DFT results

Task: estimate the DFT-PBE result for an ordered Sn0.5Ge0.5(10-10) slab (No. 194) (film thickness 10.1 Å) (remark: doubtful: it includes the strain energy of another functional's geometry).
Answer: surface formation energy 0.33 J/m²

Task: estimate the DFT-PBEsol result for bcc potassium.
Answer: average DOS within approximately ±0.2 eV of the Fermi level 0.738 states/eV per atom and average vF 8.365 10⁵ m/s

Task: estimate the PBE0@PBE result for CaTe2 (No. 205).
Answer: computed bandgap 3.36 eV

Task: estimate the r2SCAN+rVV10 result for the (100) surface of ZrO2 (Pca21) (7.9 Å film) (remark: doubtful: the cells may differ in a second way, such as a distortion that only some of them made, so their differences needn't come from the stated change).
Answer: conduction band minimum below the vacuum level 3.61 eV
Measurements on ZrO2 (phase not stated) find an electron affinity of 2.5 eV.

Q: What does DFT-PBE give for molybdenum trioxide (No. 191)?
A: The mean atomic volume is 15.2 A^3/atom.
Experiment gives MoO3 (Pnma) a volume of 12.69 Å³/atom (diffraction).

Q: What does PET-OMAD-S (machine-learned potential) give for the Mg_Si defect (site 6 of 8) in ordered Ge0.2Si0.8 (No. 8) (1 out of 24)?
A: The ΔE_sub is 1.75 eV.

Q: What does DFT (LDA) give for a M'-yttrium tantalate(010) slab (No. 13) (film thickness 11.1 Å)?
A: The conduction band minimum below the vacuum level is 3.71 eV.

Task: estimate the DFT (r2SCAN) result for chromium tantalate (No. 109).
Answer: a-axis length 6.582 angstrom, unit-cell edge length c 6.020 angstrom, D_calc 7.564 g/cc, average nearest-neighbour interatomic distance 1.950 angstrom and average distance between Cr and its 6 nearest neighbours 1.993 angstrom

Q: What does r2SCAN+rVV10 give for NbP (I41md) (remark: doubtful: it includes the strain energy of another functional's geometry)?
A: The ΔHf is -1.08 eV/atom.

Q: What does DFT-PBEsol give for a beta-gallium(III) selenide(010) slab (No. 9) (film thickness 17.5 Å)?
A: The VBM depth below vacuum is 5.37 eV.

Q: What does PET-OMat-S (machine-learned potential) give for ZrMoN2 (P-6m2)?
A: The Hill-averaged shear modulus GH is 161.6 GPa, the E_Hill is 405.6 GPa, the C11 is 499.3 GPa, the C12 is 162.0 GPa, the C13 is 169.2 GPa and the C33 is 483.0 GPa.

Q: What does PET-OMat-S (machine-learned potential) give for the Vac_Sb^{×} defect in Ba2BiSb2 (No. 12) (supercell size: 25 atoms, reference: pure elements)?
A: The formation enthalpy is 0.96 eV.

Q: What does PBE+D3(BJ) give for a sheet of 1T-HfS2 (P-3m1) (5 layers)?
A: The cleavage energy is 0.43 J/m².

Q: What does DFT (r2SCAN) give for the Co_i^{×} defect in Co2Al5 (No. 194) (supercell of 28 atoms, under cobalt-rich conditions)?
A: The formation enthalpy is 0.87 eV.

Task: estimate the DFT (LDA) result for Ta2Nb3VN6 (P3).
Answer: ΔHf -1.51 eV/atom

Q: What does r2SCAN+rVV10 give for a nanosheet of tungstenite (tungsten disulfide) (No. 194) (N = 3 layers)?
A: The conduction band minimum below the vacuum level is 4.08 eV.
In experiments on WS2 (R3m), the electron affinity is 3.62 eV (film, 1 layer, inverse photoemission with UPS).